Task: estimate the r2SCAN with spin–orbit coupling result for cubic SrZrO3 (Pm-3m).
Answer: r2SCAN gap with the coupling 3.87 eV

Task: estimate the r2SCAN with spin–orbit coupling result for Ca4Sb2S (I-42d).
Answer: r2SCAN gap with the coupling 1.34 eV

Q: What does r2SCAN with spin–orbit coupling give for CsLaTiO4 (P21/m)?
A: The r2SCAN gap with the coupling is 4.85 eV.

Q: What does r2SCAN with spin–orbit coupling give for RaGeF6 (R-3)?
A: The r2SCAN gap with the coupling is 7.06 eV.

Q: What does r2SCAN with spin–orbit coupling give for RbKAuSb (Ama2)?
A: The r2SCAN gap with the coupling is 1.24 eV.

Task: estimate the r2SCAN with spin–orbit coupling result for Au2Ga2SeS3 (C2).
Answer: r2SCAN gap with the coupling 1.57 eV

Q: What does r2SCAN with spin–orbit coupling give for beta-HfNBr?
A: The r2SCAN gap with the coupling is 2.10 eV.

Task: estimate the r2SCAN with spin–orbit coupling result for Rb2NaRhH6 (P-3m1).
Answer: r2SCAN gap with the coupling 3.22 eV

Task: estimate the r2SCAN with spin–orbit coupling result for alpha-Sr2V2O7 (P-1).
Answer: r2SCAN gap with the coupling 3.82 eV
In the lab, Sr2V2O7 (P-1) shows a band gap of 2.97 eV (powder, UV-visible absorption edge).

Q: What does r2SCAN with spin–orbit coupling give for Ba3Ag2Te4 (C2/m)?
A: The r2SCAN gap with the coupling is 1.47 eV.

Task: estimate the r2SCAN with spin–orbit coupling result for C4H4Br2O4 (P21/c).
Answer: r2SCAN gap with the coupling 3.91 eV

Q: What does r2SCAN with spin–orbit coupling give for CaAu2SnSe4 (I222)?
A: The r2SCAN gap with the coupling is 1.32 eV.

Q: What does r2SCAN with spin–orbit coupling give for NbO(AsO4) (Pnma)?
A: The r2SCAN gap with the coupling is 2.95 eV.

Task: estimate the r2SCAN with spin–orbit coupling result for In3AsTeSe2 (Cm).
Answer: r2SCAN gap with the coupling 0.71 eV

Q: What does r2SCAN with spin–orbit coupling give for BiZnVO5 (P21/c)?
A: The r2SCAN gap with the coupling is 3.17 eV.

Q: What does r2SCAN with spin–orbit coupling give for Cs2SnGe3O9 (P63/m)?
A: The r2SCAN gap with the coupling is 3.59 eV.

Task: estimate the r2SCAN with spin–orbit coupling result for C2H3N5O2 (P212121).
Answer: r2SCAN gap with the coupling 3.93 eV

Q: What does r2SCAN with spin–orbit coupling give for YHBrCl (P-6m2)?
A: The r2SCAN gap with the coupling is 4.25 eV.

Task: estimate the r2SCAN with spin–orbit coupling result for GaSe2 (P-1).
Answer: r2SCAN gap with the coupling 0.74 eV

Q: What does r2SCAN with spin–orbit coupling give for Fr2IF (P4/nmm)?
A: The r2SCAN gap with the coupling is 3.89 eV.

Task: estimate the r2SCAN with spin–orbit coupling result for Sr2OSe (P21/c).
Answer: r2SCAN gap with the coupling 3.66 eV

Task: estimate the r2SCAN with spin–orbit coupling result for 21H-SiC (P3m1).
Answer: r2SCAN gap with the coupling 1.97 eV
Experimentally, SiC (6H, P63mc) has a band gap of 2.9 eV (298 K).

Q: What does r2SCAN with spin–orbit coupling give for NaCa2ReO6 (P21/c)?
A: The r2SCAN gap with the coupling is 2.55 eV.

Task: estimate the r2SCAN with spin–orbit coupling result for Ba2HgTe2F2 (P-4m2).
Answer: r2SCAN gap with the coupling 1.28 eV

Q: What does r2SCAN with spin–orbit coupling give for C12H14N2O5 (P-1)?
A: The r2SCAN gap with the coupling is 2.54 eV.

Task: estimate the r2SCAN with spin–orbit coupling result for ZrSnSeS3 (Pmn21).
Answer: r2SCAN gap with the coupling 0.33 eV

Task: estimate the r2SCAN with spin–orbit coupling result for C10H18N4O2 (P21212).
Answer: r2SCAN gap with the coupling 4.60 eV

Task: estimate the r2SCAN with spin–orbit coupling result for Cu2InAlSe2S2 (C2).
Answer: r2SCAN gap with the coupling 0.92 eV

Task: estimate the r2SCAN with spin–orbit coupling result for K4(H6TeO6)(P4O12)·2H2O (C2/c).
Answer: r2SCAN gap with the coupling 4.72 eV

Q: What does r2SCAN with spin–orbit coupling give for BaCuSF (P4/nmm)?
A: The r2SCAN gap with the coupling is 1.84 eV.
In experiments on it, the band gap is 3.2 eV (P4/nmm, 298 K, bulk, undoped).

Task: estimate the r2SCAN with spin–orbit coupling result for LiTaOsSn (F-43m).
Answer: r2SCAN gap with the coupling 0.76 eV

Q: What does r2SCAN with spin–orbit coupling give for C6H7IN2S (P-1)?
A: The r2SCAN gap with the coupling is 1.42 eV.